DFT results

r2SCANh gives KTbZnTe₃ (space group Cmcm) (remark: 4f levels left out) a calculated energy gap of 2.24 eV. HSE06 gives samarium sesquitelluride (Sm₂Te₃) (space group Pnma) (remark: 4f levels left out) a calculated energy gap of 0.45 eV. In the lab, Sm2Te3 (Pnma) shows a band gap of 0.7 eV. HSE06 predicts that Sr₅Bi₂O₂ (space group Ima2) has a calculated energy gap of 1.55 eV. HSE06 gives SrBi₂Te₄ (space group R-3m) a calculated energy gap of 0.99 eV. r2SCAN+rVV10 gives Ga₅As₃Se₃ (space group Pmm2) a calculated energy gap of 0.95 eV. Measurements on Ga2.5As1.5Se1.5 (alloy, sphalerite, F-43m) find a band gap of 1.6 eV (conductivity and Hall vs temperature). r2SCAN predicts that Sc₃Co₂Si₃ (space group Cmcm) has a calculated energy gap of 0.00 eV. HSE06 predicts that Y₂Ti₃O₉ (space group Pnma) has a calculated energy gap of 3.90 eV. HSE06 gives dipotassium pentafluoroaluminate (K₂AlF₅) (space group P4/mmm) a calculated energy gap of 8.79 eV. DD-RSH-CAM with spin-orbit coupling gives lead zirconate titanate 50/50 (Pb₂ZrTiO₆) (space group P4mm) a calculated energy gap of 3.65 eV. HSE06 predicts that Ba2Bi2O5 (space group P21/c) has a calculated energy gap of 3.10 eV. HSE06 gives Ga₂Si₂O₇ (space group P-1) a calculated energy gap of 5.78 eV. HSE06 gives CuCrTe2 (space group R3m) a calculated energy gap of 0.00 eV. HSE06 gives LaLuS₃ (space group Pnma) a calculated energy gap of 3.38 eV. r2SCAN+rVV10 gives AgZnGaTe3 (space group I-42d) a calculated energy gap of 0.92 eV. r2SCAN+U gives CaLaFeSbO6 (space group P1) a calculated energy gap of 2.21 eV. HSE06 gives MnTiSe₄ (space group P-3m1) a calculated energy gap of 0.00 eV.